First-principles data

At the PET-OMat-S (machine-learned potential) level, SiGeO4 (P2_12_12) shows an average κ_L at 300 K of 21.18 W/mK and an average κ_L at 300 K (isotopically pure) of 21.85 W/mK. According to PBEsol, half-Heusler RhHfAs (remark: doubtful) has an average κ_L at 300 K of 18.69 W/mK and an average κ_L at 300 K (isotopically pure) of 18.78 W/mK. At the r²SCAN level, the cadmium mercury selenide CdHgSe2 (I-42d) (remark: doubtful: two programs disagree under PBEsol) shows an average κ_L at 300 K of 0.836 W/mK, a 300 K lattice thermal conductivity (LTC) transverse to the c axis of 0.828 W/mK, a c-axis component of the lattice thermal conductivity tensor at 300 K of 0.851 W/mK and an average κ_L at 300 K (isotopically pure) of 0.837 W/mK. According to PET-MAD-S 1.6 (machine-learned potential), Mg4SeTe3 (P-4m2) has an average κ_L at 300 K of 11.54 W/mK, a 300 K lattice thermal conductivity (LTC) transverse to the c axis of 12.21 W/mK, a c-axis component of the lattice thermal conductivity tensor at 300 K of 10.22 W/mK and an average κ_L at 300 K (isotopically pure) of 12.19 W/mK. At the PET-OMat-S (machine-learned potential) level, AlIn2AsSb2 (I-4m2) (+4.5% biaxial strain in the (001) plane) shows an average κ_L at 300 K of 10.66 W/mK, a 300 K lattice thermal conductivity (LTC) transverse to the c axis of 12.52 W/mK and an average κ_L at 300 K (isotopically pure) of 10.71 W/mK. According to PBEsol, barium zincate (BaZnO2) (Cmcm) has an average κ_L at 300 K of 4.169 W/mK and an average κ_L at 300 K (isotopically pure) of 4.191 W/mK. At the PET-MAD-S 1.6 (machine-learned potential) level, the gallium aluminum arsenide Ga6AlAs7 (R3m) shows an average κ_L at 300 K of 29.47 W/mK, a 300 K lattice thermal conductivity (LTC) transverse to the c axis of 32.53 W/mK, a c-axis component of the lattice thermal conductivity tensor at 300 K of 23.34 W/mK and an average κ_L at 300 K (isotopically pure) of 30.00 W/mK. According to r²SCAN, the cesium sodium iridium oxide Cs2NaIrO6 (Fm-3m) has an average κ_L at 300 K of 2.156 W/mK and an average κ_L at 300 K (isotopically pure) of 2.160 W/mK. According to PET-OMAD-S+D3(BJ) (machine-learned potential), Al4As3Sb (Pmm2) (at 6 GPa) has an average κ_L at 300 K of 17.56 W/mK and an average κ_L at 300 K (isotopically pure) of 17.66 W/mK. According to PET-MAD-S 1.6+D3(BJ) (machine-learned potential), magnesium nitride (Mg3N2) (R-3c) (+0.5% uniaxial strain along [0001]) has an average κ_L at 300 K of 16.37 W/mK, a 300 K lattice thermal conductivity (LTC) transverse to the c axis of 15.62 W/mK, a c-axis component of the lattice thermal conductivity tensor at 300 K of 17.86 W/mK and an average κ_L at 300 K (isotopically pure) of 17.06 W/mK. At the PET-OMAD-S (machine-learned potential) level, gallium monoxide (GaO) (Immm) (at 8 GPa) shows an average κ_L at 300 K of 15.90 W/mK and an average κ_L at 300 K (isotopically pure) of 16.04 W/mK. According to PET-OMAD-S (machine-learned potential), wulfenite (lead(II) molybdate) (at 9 GPa) has an average κ_L at 300 K of 2.164 W/mK, a 300 K lattice thermal conductivity (LTC) transverse to the c axis of 2.269 W/mK, a c-axis component of the lattice thermal conductivity tensor at 300 K of 1.954 W/mK and an average κ_L at 300 K (isotopically pure) of 2.170 W/mK. When PbMoO4 (I41/a) at ambient pressure is measured, the thermal conductivity is 1.5 W/(m K) (same along a and c), the thermal conductivity is 1.5 W/(m K) (295 K, quoted from Pinnow et al.) and the thermal conductivity is 1.5 W/(m K) (along c).